Rh6Zn5P in Immm
functional: DFT-r2SCAN
volume: 13.1 Å³/atom

SrIn₂P₂ in P6₃/mmc, hexagonal
functional: r²SCAN+rVV10
volume: 26.1 Å³/atom
observed: volume = 25.86 Å³/atom (90 K, diffraction)

Hf₃Al₇ in C2/m, monoclinic
functional: DFT-r2SCAN
volume: 17.2 Å³/atom

Sr2EuReO6 in C2/m
functional: DFT-r2SCAN
volume: 14.4 Å³/atom

Ra2MoO3F4 in Cc
functional: DFT-r2SCAN
volume: 16.7 Å³/atom

HfFe₂SiC in Cmcm, orthorhombic
functional: DFT-r2SCAN
volume: 12.3 Å³/atom

Na6ZnF8 in Fm-3m
functional: DFT-r2SCAN
volume: 12.8 Å³/atom

CrAu₁₄Sn in Amm2, orthorhombic
functional: DFT-r2SCAN
volume: 17.7 Å³/atom

Ba₃MgGe₂O₈ in P-3m1, trigonal
functional: DFT-r2SCAN
volume: 15.0 Å³/atom

TlLuS₂ in P6₃/mmc, hexagonal
functional: r²SCAN+rVV10
volume: 24.5 Å³/atom

C6H6CeNO8S in P-1
functional: r²SCAN+rVV10
volume: 10.4 Å³/atom
observed: volume = 10.69 Å³/atom (293 K, diffraction)

Rh₂SnAs in Pmn2₁, orthorhombic
functional: DFT-r2SCAN
volume: 16.9 Å³/atom